First-principles data

At the PBE level, trigonal MgZnSSe [P3m1] (-2% (0001) biaxial strain) shows a volume of 22.7 Å³ per atom. At the PBEsol level, TaCrN2 [Imm2] shows a density of states within about 0.2 eV of the Fermi level of 0.579 states/eV per atom, a mean Fermi velocity of 2.558 10⁵ m/s, a spin polarisation near the Fermi level of 16.90 % and a largest spin moment on one atom of 0.206 μB. According to PBEsol, trigonal ZnGeN₂ [P3m1] (same cell size and shape as ZnSiN₂) (remark: without LO-TO splitting) has a highest zone-center phonon frequency of 855 cm⁻¹. Experiment gives unstrained ZnGeN2 (Pna21) a highest zone-centre phonon of 785.9 cm⁻¹ (single crystal, polarized micro-Raman). According to PBEsol, Ru2CuAl [Pmn21] has a density of states within about 0.2 eV of the Fermi level of 0.931 states/eV per atom. At the PBE level, CuInF4 [Cmmm] shows a formation energy of -1.91 eV per atom. At the SevenNet-l3i5 (machine-learned potential) level, tetragonal BaRuBi₂ [I4/mmm] shows a bulk modulus of 45 GPa. According to PBEsol, CoGaAl [F-43m] has a volume of 14.7 Å³ per atom. According to PBEsol, orthorhombic K₂PO₃F [Pnma] (-1.2% [100] uniaxial strain) (remark: doubtful) has a hole mass (harmonic mean over directions) of 3.494 m_e. According to rev-vdW-DF2, 1T-TaSe₂ (+2% equibiaxial strain in (0001), other strain components zero) has a density of states within about 0.2 eV of the Fermi level of 0.576 states/eV per atom, a mean Fermi velocity of 4.748 10⁵ m/s, an energy relative to the unstrained cell of 8.474 meV/atom and a mean in-plane stress, positive in tension of 3.008 GPa. At the rSCAN level, HfTiSe4 [P21/c] (at 6 GPa) (remark: doubtful: it includes the strain energy of another functional's geometry) shows an enthalpy relative to the R-3m structure of -208.3 meV/atom. At the LDA level, monoclinic ordered W₀.₂₅Mo₀.₇₅O₃ [Pm] shows a hole mass (harmonic mean over directions) of 1.687 m_e. At the PBE+D3 level, monoclinic AlInGa₆P₂As₆ [Cm] (strained +1.5% in shear between [100] and [010]) shows a calculated smallest direct gap of 0.654 eV. According to PBEsol, rhombohedral InGa₄P₂As₃ [R3m] has a formation energy of -0.30 eV per atom. According to mBJ, monoclinic ScGa₃O₆ [Cm] (+1% (001) biaxial strain) (remark: doubtful) has a hole mass (harmonic mean over directions) of 1.549 m_e. According to PBE, Ge5C3 [P-43m] (+1% uniaxial strain along [001]) has a density of 5.548 g/cm³, a mean distance to the nearest neighbour of 2.110 Å, a shortest distance from Ge to its first shell of neighbours of 2.083 Å, a longest distance from Ge to its first shell of neighbours of 2.295 Å and a mean transverse strain of -0.255 %. According to LDA, Ce2ZrO6 [P-3m1] has a formation energy of -3.82 eV per atom. At the PBEsol level, MnNb2O6 [P42/mnm] (-0.8% uniaxial strain along [110]) shows a mean transverse strain of 0.117 %. At the PET-OMat-S (machine-learned potential) level, MoNbCo6 [P4/mmm] shows a volume of 11.8 Å³ per atom. At the PBEsol level, NiAs-type PtBi (pressure: 3 GPa) shows a calculated band gap of 0.00 eV. In the lab, PtBi (B8_1, P63/mmc) at ambient pressure shows a band gap of 0 eV (a metal, no gap). At the PBE level, trigonal Ca₅NiAl₄P₅ [P3m1] shows a formation energy of -0.72 eV per atom. At the PBEsol level, orthorhombic Mg₃Zn₄S₃Se₄ [Imm2] (-3% (001) biaxial strain) shows a lattice constant a of 3.867 Å, a lattice constant b of 3.868 Å, a lattice constant c of 41.05 Å, a density of 4.038 g/cm³, a mean distance to the nearest neighbour of 2.400 Å and a shortest distance from Mg to its first shell of neighbours of 2.430 Å. At the PBEsol level, tetragonal In₂GaAlN₄ [I-4] (+3% equibiaxial strain in (001), other strain components zero) shows a calculated band gap of 0.62 eV. According to HSE06, ilmenite-type MnGeO₃ (ε = -3.6% along [0001], all other strain components zero) has a calculated band gap of 3.52 eV. At the PBE level, rhombohedral ordered Ga₀.₅Al₀.₅Sb [R3m] shows a volume of 30.4 Å³ per atom.